PET-OMAD-S+D3(BJ) (machine-learned potential) run on MgCd5S6 (space group P3m1, #156) finished: wavenumber of the lowest-lying optical phonon at the Brillouin zone centre (negative if imaginary) = 24.29 cm^-1
PET-OMat-S (machine-learned potential) run on YSc2AlN4 (space group C2/m, #12), +2% (100) biaxial strain, out-of-plane dimension fixed finished: energy difference ΔE with respect to the unstrained lattice = 12.49 meV/atom, average in-plane stress (σxx + σyy)/2 (tensile > 0) = 8.072 GPa
PBE run on Pb3S2Se (space group I4/mmm) finished: formation energy = -0.54 eV/atom
PET-OMat-S (machine-learned potential) run on PtNi4Zn5 (space group C2/m, #12), +3% strain along the [100] axis, no transverse cell relaxation finished: energy difference ΔE with respect to the unstrained lattice = 7.492 meV/atom, stress along the uniaxial loading direction (positive for tension) = 6.061 GPa
PBE run on B2 LiHg finished: formation energy = -0.38 eV/atom; vs expt.: formation enthalpy -88 kJ/mol
PBEsol run on HfSe2, atomically thin sheet finished: calculated minimum vertical band gap = 1.395 eV
PBE+D3(BJ) run on Bi3Te2Se (space group P3m1, #156), -0.5% equibiaxial strain in (0001) finished: perpendicular strain ε⊥ along the (0001) normal = 0.563 %
LDA run on ordered MoSe1.5Te0.5 (space group P3m1, #156), +1.5% equibiaxial strain in (0001) finished: direction-averaged hole mass mh (harmonic mean) = 0.994 m0, energy difference ΔE with respect to the unstrained lattice = 5.777 meV/atom, average in-plane stress (σxx + σyy)/2 (tensile > 0) = 3.076 GPa
PBEsol run on Si3Sb4 (space group P31c, #159) finished: crystallographic density Dx = 4.739 g/cm^3, average nearest-neighbour interatomic distance = 2.605 Å, a-axis lattice constant = 10.92 Å, lattice parameter c = 7.750 Å, avg. NN distance at the Sb site (3 neighbors) = 2.632 Å
PET-MAD-S 1.6+D3(BJ) (machine-learned potential) run on ordered YSc0.5In0.5N2 (space group R3m, #160), +2.4% equibiaxial strain in (11-20) finished: energy difference ΔE with respect to the unstrained lattice = 17.09 meV/atom, average in-plane stress (σxx + σyy)/2 (tensile > 0) = 8.367 GPa
PBE+U run on BaEuHg2S4 (space group Pmc21, #26) finished: maximum site-projected spin moment = 6.740 μB
PBE run on ordered Zr0.5Hf0.5O2 (space group P-4m2, #115) finished: mean atomic volume = 11.4 Å³ per atom
LDA run on cubic TiC finished: mean atomic volume = 9.7 Å³ per atom; vs expt.: volume 10.13 Å³/atom (diffraction)
LDA run on orthorhombic Cu2CdGeS4 finished: calculated E_gap = 0.31 eV; vs expt.: band gap 2.0 eV (wurtz-stannite, 300 K, average or recommended value)
PET-OMat-S+D3(BJ) (machine-learned potential) run on ordered Mg0.25Zn0.75O (space group Pmm2, #25), uniaxial strain ε = -1.6% along [100] finished: energy difference ΔE with respect to the unstrained lattice = 1.134 meV/atom, stress along the uniaxial loading direction (positive for tension) = -1.901 GPa
PBEsol run on ZrN (space group Fm-3m, #225), using the TiN cell parameters finished: DOS within ~0.2 eV of EF = 0.255 states/eV per atom, mean magnitude of the group velocity on the Fermi surface = 12.35 10⁵ m/s, modulus of rigidity (Hill average) = 257.2 GPa, E_VRH = 684.0 GPa, C11 = 1512 GPa, C12 = 247.6 GPa; vs expt.: unstrained ZrN (fcc, Fm-3m): Young's modulus 510 GPa; unstrained ZrN (rock salt, Fm-3m): shear modulus 153 GPa (average shear modulus)
HSEsol run on Rb2NiTe2 (space group Immm, #71) finished: calculated minimum vertical band gap = 2.132 eV
PBEsol run on Ge2HfSnO6 (space group P4/mmm, #123) finished: wavenumber of the lowest-lying optical phonon at the Brillouin zone centre (negative if imaginary) = -235.1 cm^-1
LDA run on 2H-CuGaO2 finished: wavenumber of the lowest-lying optical phonon at the Brillouin zone centre (negative if imaginary) = 52.81 cm^-1
SevenNet-l3i5 (machine-learned potential) run on LiCoF4 (space group P21/c) finished: mean atomic volume = 11.3 Å³ per atom; vs expt.: volume 10.61 Å³/atom (diffraction)
r2SCAN run on ordered In0.75Ga0.25P (space group Cm, #8) (remark: doubtful: it includes the strain energy of another functional's geometry) finished: formation energy = -0.39 eV/atom
LDA run on Te2MoO9 (space group Cmmm) finished: calculated E_gap = 0.28 eV
GW (G0W0@PBE) run on ordered Ba0.5Sr0.5TiO3 (space group Pm, #6) finished: calculated minimum vertical band gap = 4.284 eV; vs expt.: Ba0.5Sr0.5TiO3 (alloy, Pm-3m): smallest direct gap 3.96 eV (film, optical transmittance)
GW (G0W0@PBE) run on cubic perovskite SrZrO3 finished: calculated minimum vertical band gap = 5.298 eV